Simulation summary

Within rVV10, TlNbOBr4 (C2) (+1.8% shear strain between [010] and [100]) is found to have a strain energy of 0.325 meV/atom and a shear stress component of 0.209 GPa. Within DFT (r2SCAN), tetragonal Pt1 Ta1 (P4/mmm, tetragonal) is found to have an elastic constant C$_{13}$ of 184.0 GPa, an elastic constant C$_{33}$ of 460.7 GPa, an elastic constant C$_{44}$ of 160.0 GPa, a ν$_{VRH}$ of 0.297, an isotropic aggregate V$_P$ of 4.745 km/s and an isotropic aggregate V$_S$ of 2.549 km/s. hexagonal Ru5 Ti1 (P-62m, hexagonal) was studied in DFT (PBEsol), where its product of resistivity and electron mean free path along the c direction equals 5.723 10⁻¹⁶ Ω m². Within DFT (r2SCAN), rhombohedral ordered Mg$_{0.4}$Cd$_{0.2}$Zn$_{0.4}$Se (R3m, rhombohedral) is found to have a low-frequency dielectric constant of 9. Within PET-OMAD-S (machine-learned potential), trigonal Ag2 Ba1 S2 (P-3m1, trigonal) (remark: without LO-TO splitting) is found to have a highest phonon wavenumber at q = 0 (without LO–TO splitting) of 259 cm-1. Within GW (G₀W₀@r2SCAN), cubic ordered Mg$_{0.25}$Hg$_{0.75}$Se (P-43m, cubic) (on the lattice of MgHg3S4) is found to have a theoretical direct band gap of 1.047 eV. tetragonal ordered Cd$_{0.8}$Hg$_{0.2}$S (I-4m2, tetragonal) was studied in CAM-B3LYP, where its average volume per atom equals 26 Å³/atom. orthorhombic Nb2 Pt1 Si2 (Immm, orthorhombic) was studied in hybrid DFT (HSE06), where its θ$_D$ from elastic constants equals 468.5 K. wolframite-type magnesium wolframate was studied in TM, where its average volume per atom equals 11 Å³/atom. Experiment gives it a volume of 11.00 Å³/atom (diffraction). Within DFT (PBEsol), CaWF6 (P312) (on the lattice of SrWF6) (remark: without LO-TO splitting) is found to have a highest phonon wavenumber at q = 0 (without LO–TO splitting) of 597 cm-1. Within r2SCAN+D4+SOC, monoclinic Li1 Rb1 S2 Zn1 (C2/c, monoclinic) is found to have an average volume per atom of 22 Å³/atom. Within evGW0@r2SCAN, tetragonal Hf1 O6 Sc1 Ta1 (P4$_2$nm, tetragonal) (+3% uniaxial strain along [100]) is found to have a theoretical electronic band gap of 5.4 eV. cubic Mg1 Pd1 Rh1 Zn1 (F-43m, cubic) was studied in DFT (LDA), where its electronic DOS in a window of about ±0.2 eV centered on the Fermi energy equals 0.293 states/eV per atom, its ⟨v$_F$⟩ equals 6.818 10⁵ m/s, its arithmetic mean of the Voigt and Reuss shear moduli equals 73.40 GPa, its E$_{VRH}$ equals 191.8 GPa, its elastic constant C$_{11}$ equals 230.5 GPa and its elastic constant C$_{12}$ equals 132.8 GPa. orthorhombic ordered Ga$_{0.2}$Al$_{0.8}$P (Imm2, orthorhombic) was studied in DFT (r2SCAN), where its lowest optical-branch frequency at the BZ center (negative for an imaginary mode) equals 97.54 cm-1, its κ$_l$,avg (300 K) equals 44.17 W/(m K) and its direction-averaged lattice contribution to the thermal conductivity at 300 K with every element isotopically pure equals 44.92 W/(m K). tetragonal Cu3 Ti4 W1 (P4/mmm, tetragonal) was studied in DFT (PBEsol), where its lowest optical-branch frequency at the BZ center (negative for an imaginary mode) equals 75.02 cm-1. Within r2SCAN+rVV10, CaHSCl (P63mc) (on the lattice of SrHSCl) is found to have a theoretical direct band gap of 4.481 eV. Within DFT (r2SCAN), monoclinic Ba2 Br1 Cl3 H2 (Pm, monoclinic) is found to have an average volume per atom of 26 Å³/atom. tetragonal Ir2 Pt1 Ti3 (P4/mmm, tetragonal) (+1.2% biaxial strain in the (001) plane) was studied in DFT (r2SCAN) (remark: doubtful), where its strain energy equals 4.985 meV/atom. Within DFT (LDA), Zn2Sc2Zr (I4/mmm) is found to have a theoretical electronic band gap of 0.0 eV. rhombohedral Ge4 Ru3 W1 (R3, rhombohedral) was studied in SevenNet-l3i5 (machine-learned potential), where its elastic constant C$_{44}$ equals 42.11 GPa, its ν$_{VRH}$ equals 0.329, its isotropic aggregate V$_P$ equals 4.455 km/s, its isotropic aggregate V$_S$ equals 2.249 km/s and its θ$_D$ from elastic constants equals 304.4 K. hexagonal Au2 Ba1 Pd3 (P6/mmm, hexagonal) was studied in PET-OMat-S (machine-learned potential), where its enthalpy of formation equals -0.5 eV per atom. Within DFT (PBEsol), chalcopyrite ZnSnAs2 (I-42d) (+1% biaxial strain in the (001) plane, other dimensions held) is found to have a strain energy of 2.043 meV/atom and a mean in-plane normal stress in the tension-positive convention of 1.286 GPa. tetragonal Br2 K2 O1 Rb2 (I4/mmm, tetragonal) was studied in hybrid DFT (HSE06), where its enthalpy of formation equals -1.5 eV per atom. Within DFT (PBEsol), rhombohedral Mg6 O7 Zn1 (R-3m, rhombohedral) (at 8 GPa) is found to have a lowest optical-branch frequency at the BZ center (negative for an imaginary mode) of 96.52 cm-1, a κ$_l$,avg (300 K) of 23.12 W/(m K), a κ$_{lat}$ ⊥ c at 300 K of 27.82 W/(m K), a c-axis κ$_{lat}$ at 300 K of 13.71 W/(m K) and a direction-averaged lattice contribution to the thermal conductivity at 300 K with every element isotopically pure of 25.09 W/(m K).